Task: estimate the r²SCAN+U result for MgMnTi2O6 [R-3].
Answer: magnetic moment per atom 0.00 Bohr magnetons per atom

Q: What does r²SCAN+rVV10 give for GaSr2SbS5 [Pnma]?
A: The enthalpy of formation is -1.45 eV/atom.

Q: What does HSE06 give for CdAg2SiS4 [Pc]?
A: The calculated band gap is 2.56 eV.
In experiments on CdAg2SiS4 (Pmn21), the band gap is 2.56 eV (powder, diffuse reflectance).

Task: estimate the HSE06 result for CuSr2SeO6 [C2/m].
Answer: calculated smallest direct band-gap energy Eg,dir 2.78 eV, ρ_calc 5.91 g/cm³ and energy relative to competing phases 122 meV/atom

Task: estimate the DFT (HSE06) result for VY3O6 [R-3].
Answer: energy gap Eg of the HSE06 starting point for one-shot GW 3.11 eV

Q: What does r2SCAN give for a (100)-oriented Co4MgTb surface [F-43m]?
A: The work function is 3.89 eV.

Q: What does r2SCAN give for Ni3Ca2P4 [P-4m2]?
A: The bulk modulus K is 117 GPa.

Q: What does r2SCAN give for FeCa2H6 [Fm-3m]?
A: The enthalpy of formation is -0.61 eV/atom.

Task: estimate the an optimally tuned hybrid (PBE-based) result for HoTa7O19 [P-6c2] (remark: 4f levels left out).
Answer: calculated smallest vertical gap minus fundamental gap at the optimally tuned hybrid level 0.00 eV, optimally tuned short-range exact-exchange fraction 24.6 % and mean-square spread of the Wannier orbital chosen for optimal tuning 1.10 Å²

Q: What does HSE06 with spin-orbit coupling give for SnHgCa [P6_3mc]?
A: The calculated band gap is 0.00 eV.

Q: What does r²SCAN, quasi-harmonic to first order give for Hf2TaSi2 [P4/mbm]?
A: The average linear CTE at 300 K (r2SCAN) is 6.5 ppm/K, the r2SCAN average linear TEC in the range 300–1000 K is 7.0 ppm/K, the thermodynamic Gruneisen parameter γth at T = 300 K from the r2SCAN meta-GGA is 1.53 and the constant-volume thermal pressure coefficient at 300 K from the r2SCAN functional is 3.34 MPa/K.

Task: estimate the r2SCAN result for Ti3CN2 [P-3m1].
Answer: shear elastic modulus 206 GPa and tensile modulus 499 GPa

Task: estimate the r²SCAN+rVV10 result for Al2Zn3Te6 [R3].
Answer: shear elastic modulus 22 GPa and tensile modulus 55 GPa

Q: What does r²SCAN+U give for CaVO2 [R-3m]?
A: The ρ_calc is 4.40 g/cm³ and the energy relative to competing phases is 26 meV/atom.

Q: What does r²SCAN+rVV10 give for KCaSiO4H [P2_1]?
A: The volume is 12.5 Å³/atom.

Q: What does HSE06 give for NbNaO2 [P6_3/mmc]?
A: The calculated smallest direct band-gap energy Eg,dir is 2.42 eV.

Q: What does r2SCAN give for Ru3Ba2O10 [C2/m]?
A: The ρ_calc is 6.29 g/cm³, the energy relative to competing phases is 24 meV/atom, the atomisation energy per atom is 5.13 eV/atom and the density of states at the Fermi energy is 0.32 per eV per atom.

Task: estimate the r2SCAN result for a (010)-oriented CdCu2SiTeS3 surface [Cm].
Answer: E_surf 0.48 J m-2

Q: What does r²SCAN+rVV10 give for ZnNiBa2 [P6_3/mmc]?
A: The magnetic moment per atom is 0.00 Bohr magnetons per atom.

Task: estimate the r²SCAN+rVV10 result for Bi2Mg2Sr [P-3m1].
Answer: bulk modulus K 38 GPa

Q: What does r2SCAN give for glaserite-type K1.5Na0.5SeO4 [P-3m1]?
A: The shear elastic modulus is 21 GPa and the tensile modulus is 52 GPa.

Q: What does r²SCAN+U give for Mo2MgO4 [Fd-3m]?
A: The magnetic moment per atom is 0.00 Bohr magnetons per atom.

Q: What does r2SCAN give for FeCuLaCaO6 [Pc]?
A: The bulk modulus K is 170 GPa.

Q: What does r²SCAN+rVV10 give for ordered ZnTe0.875S0.125 [F-43m]?
A: The shear elastic modulus is 26 GPa and the tensile modulus is 67 GPa.